With a Pourbaix diagram (r2SCAN, with tabulated energies of ions and oxides), we obtain for rock-salt TaC (Fm-3m) (pH: 7) an energy above the Pourbaix hull at pH = 7 and E = 0 V of 1.45 eV atom⁻¹, a mole fraction of constituent elements other than O and H leached or evolved as gas at 0 V, pH 7 of 50 % and a volume ratio of oxygen-containing solid products to the parent phase at pH 7 and 0 V of 1.9.

Calculations on ordered W0.6875Mo0.3125 (Pm) (pH: 7) with a Pourbaix diagram (r2SCAN, with tabulated energies of ions and oxides) yield an energy above the Pourbaix hull at pH = 7 and E = 0 V of 0.76 eV atom⁻¹, a mole fraction of constituent elements other than O and H leached or evolved as gas at 0 V, pH 7 of 69 % and a volume ratio of oxygen-containing solid products to the parent phase at pH 7 and 0 V of 0.6.

With a Pourbaix diagram (r2SCAN, with tabulated energies of ions and oxides), we obtain for delta′-NbN (P63/mmc) (pH: 7) an energy above the Pourbaix hull at pH = 7 and E = 0 V of 0.99 eV atom⁻¹, a mole fraction of constituent elements other than O and H leached or evolved as gas at 0 V, pH 7 of 50 % and a volume ratio of oxygen-containing solid products to the parent phase at pH 7 and 0 V of 2.0.

With a Pourbaix diagram (r2SCAN, with tabulated energies of ions and oxides), we obtain for Zr5Sn3C (P63/mcm) (pH: 7) an energy above the Pourbaix hull at pH = 7 and E = 0 V of 2.71 eV atom⁻¹, a mole fraction of constituent elements other than O and H leached or evolved as gas at 0 V, pH 7 of 11 % and a volume ratio of oxygen-containing solid products to the parent phase at pH 7 and 0 V of 1.6.

With a Pourbaix diagram (r2SCAN+rVV10, with tabulated energies of ions and oxides), we obtain for Ag2BeSnTe4 (I-42m) (pH: 7) an energy above the Pourbaix hull at pH = 7 and E = 0 V of 0.37 eV atom⁻¹, a mole fraction of constituent elements other than O and H leached or evolved as gas at 0 V, pH 7 of 0.00 % and a volume ratio of oxygen-containing solid products to the parent phase at pH 7 and 0 V of 0.1.

With a Pourbaix diagram (r2SCAN, with tabulated energies of ions and oxides), we obtain for LaPd2Pt3 (P6/mmm) (pH: 7) an energy above the Pourbaix hull at pH = 7 and E = 0 V of 0.29 eV atom⁻¹, a mole fraction of constituent elements other than O and H leached or evolved as gas at 0 V, pH 7 of 17 % and a volume ratio of oxygen-containing solid products to the parent phase at pH 7 and 0 V of 0.0.

With a Pourbaix diagram (r2SCAN, with tabulated energies of ions and oxides), we obtain for Ba3Nb16O23 (Cmmm) (pH: 7) an energy above the Pourbaix hull at pH = 7 and E = 0 V of 0.47 eV atom⁻¹, a mole fraction of constituent elements other than O and H leached or evolved as gas at 0 V, pH 7 of 16 % and a volume ratio of oxygen-containing solid products to the parent phase at pH 7 and 0 V of 1.2.